DFT results

orthorhombic TiVZrHf2N5 [Imm2] was studied in DFT (PBEsol), where its net magnetic moment μ equals 0.10 μ_B/atom.
BaSrZr2O6 [P4/mmm] was studied in DFT (PBEsol) (remark: doubtful), where its mean distance to the closest neighbouring atom equals 2.246 Å and its lattice parameter along the a axis equals 5.873 Å.
the orthorhombic ordered Zr0.5Ti0.5Si(010) surface [Pmc21] (15.4 Å film) was studied in PET-OMat-S (machine-learned potential), where its specific surface energy equals 2.14 J m-2.
A nitrogen dopant on an oxygen site in a sheet of Tl2O (6.25% N) was studied in r2SCAN meta-GGA, where its net spin magnetic moment per cell equals 1 μB and its maximum spin magnetic moment on a single atom equals 0.641 μB.
monoclinic Cu5Ni2 [C2/m] was studied in DFT-LDA, where its volume equals 10.6 Å³/atom.
Experimentally, CuI (F-43m) has an ionisation energy of 5.2 eV. Within r2SCAN+D3(BJ), a sheet of anti-litharge CuI (2 layers) is found to have an ionization potential (IP) of 4.84 eV.
cubic PbSn3S4 [Pm-3m] was studied in r2SCAN meta-GGA, where its ρ equals 5.727 g/cc, its mean distance to the closest neighbouring atom equals 2.927 Å, its lattice parameter along the a axis equals 5.853 Å and its average distance between S and its 6 nearest neighbours equals 2.927 Å.
Within DFT-LDA, the orthorhombic InI(010) surface [Cmcm] (18.7 Å film) is found to have an EA of 3.56 eV.
Measurements on the (110) surface of GaP (F-43m) find an ionisation energy of 6.01 eV ((110) face). the GaP(110) surface (11.5 Å film) was studied in DFT (PBEsol), where its ionization potential (IP) equals 5.30 eV.
Measurements on Sc3RuC4 (Immm) find a volume of 11.51 Å³/atom (293 K, diffraction). Within DFT (PBEsol), Sc3RuC4 [Immm] is found to have a volume of 11.2 Å³/atom.
In experiments on bulk SnS2 (CdI2 type (C6), P-3m1), the smallest direct gap is 2.88 eV (direct transition, optical absorption). the tetragonal SnS2(110) surface [I-42d] (12.2 Å film) was studied in HSE06@PBE, where its calculated lowest direct bandgap equals 2.582 eV.
the orthorhombic ordered Zr0.25Ti1.75N(010) surface [Amm2] (7.0 Å film) was studied in r2SCAN meta-GGA, where its WF equals 3.59 eV.
A cadmium dopant on a lithium site (3-fold site) in hexagonal SnCaLi [P-6m2] (1 in 12) was studied in PET-OMat-S (machine-learned potential), where its ΔE_sub equals -0.10 eV.
The (11-20) surface of MgHg4S5 [R3m] (8.4 Å film) was studied in PET-OMAD-S (machine-learned potential), where its specific surface energy equals 0.28 J m-2.
the orthorhombic AlGa2Sb3(110) surface [C2221] (11.6 Å film) was studied in r2SCAN+D3(BJ)-ATM, where its ionization potential (IP) equals 4.68 eV.
Neutral hydrogen in an interstitial position in hexagonal ordered Mo0.5W0.5Se2 [P-6m2] (24-atom cell) was studied in PBE+D3(BJ) (remark: doubtful), where its net spin magnetic moment per cell equals 0.113 μB and its maximum spin magnetic moment on a single atom equals 0.024 μB.